Simulation summary

PBr₄Cl in P-43m by r2SCAN+rVV10 => average volume per atom 34 Å3/atom
BaMnSb₂ in I4/mmm by r2SCAN+rVV10 => average volume per atom 30 Å3/atom [expt.: volume 31.22 Å³/atom (diffraction)]
ScPd₂Sn in P6₃/mmc, non-spin-polarized by r²SCAN => average volume per atom 19 Å3/atom [expt.: ScPd2Sn (Fm-3m): volume 17.19 Å³/atom (diffraction)]
Li₆OF₄ in R-3m by r2SCAN+rVV10 => average volume per atom 9 Å3/atom